{"compound": "In4PAs3", "space_group": "I212121", "method": "DFT (LDA)", "formation enthalpy [eV per atom]": -0.2}
{"compound": "MnP-type NiSi", "system": "at 1.5 gigapascals", "method": "DFT-PBEsol", "a [Å]": 5.102, "b [Å]": 3.348, "c [Å]": 5.484, "theoretical density [g/cm³]": 6.152, "avg. NN distance rNN [Å]": 2.261, "distance from nickel to the closest atom in its first coordination shell [Å]": 2.261, "experiment": "NiSi (B31 (MnP type), Pnma) at ambient pressure: density 5.86 g/cm³; NiSi (Pnma): a = 5.175, b = 3.332, c = 5.609 Å (diffraction, on the paper's own axes)"}